formula & space group & method & remark & result & expt. \\
\hline
LaFeO$_3$ perovskite & Pnma & hybrid DFT (HSE06) & - & cell parameter a 5.585 Å; lattice parameter b 7.843 Å; c-axis lattice parameter 5.532 Å & a = 5.566, b = 7.854, c = 5.554 Å (orthorhombic perovskite, ceramic, 300 K, Pnma setting, powder XRD, on the paper's own axes) \\
yttrium iron garnet (Y$_3$Fe$_5$O$_{12}$) & - & r2SCAN+rVV10 & - & cell parameter a 12.317 Å & a = 12.38 Å (garnet, undoped) \\
Tl3CuNb2Se12 & P21/c & r2SCAN+rVV10 & - & cell parameter a 9.583 Å; lattice parameter b 13.257 Å; c-axis lattice parameter 16.919 Å; unit-cell angle β 117.73 degrees & - \\
uvarovite (Ca$_3$Cr$_2$Si$_3$O$_{12}$) & - & AM05 & - & cell parameter a 11.995 Å & a = 11.997 Å (diffraction) \\
tetragonal LaOCl & P4/nmm & MS2 & - & cell parameter a 4.099 Å; c-axis lattice parameter 6.902 Å & a = 4.109, c = 6.865 Å (PbFCl type) \\
KEuSiS$_4$ & P2$_1$ & LAK & - & cell parameter a 6.626 Å; lattice parameter b 6.774 Å; c-axis lattice parameter 8.474 Å; unit-cell angle β 107.23 degrees & - \\
AgPd(IO$_3$)$_3$ & P$\bar{1}$ & hybrid DFT (HSE06) & it relaxed far from the starting structure & cell parameter a 7.565 Å; lattice parameter b 8.492 Å; c-axis lattice parameter 8.326 Å; interaxial angle alpha 64.49 degrees; unit-cell angle β 79.43 degrees; unit cell angle ∠(a, b) 85.12 degrees & - \\
Ba$_2$HgS$_5$ & Pnma & DFT (r2SCAN) & - & cell parameter a 12.289 Å; lattice parameter b 8.761 Å; c-axis lattice parameter 8.443 Å & a = 12.19, b = 8.677, c = 8.371 Å (293 K, diffraction, on the paper's own axes) \\
LiV$_3$O$_8$ & P2$_1$/m & hybrid DFT (HSE06) & - & cell parameter a 6.781 Å; lattice parameter b 3.543 Å; c-axis lattice parameter 11.758 Å; unit-cell angle β 105.08 degrees & - \\
CdI2-type MgI2 & P-3m1 & BLYP & it relaxed far from the starting structure & cell parameter a 4.312 Å; c-axis lattice parameter 11.940 Å & a = 4.148, c = 6.894 Å (hexagonal) \\
GdVO$_4$ & I4$_1$/amd & vdW-DF-cx & - & cell parameter a 7.202 Å; c-axis lattice parameter 6.322 Å & a = 7.18, c = 6.3 Å (ZrSiO4 type) \\
fluorite CdF$_2$ & Fm$\bar{3}$m & r2SCAN+D3 & - & cell parameter a 5.373 Å & a = 5.411 Å (fluorite) \\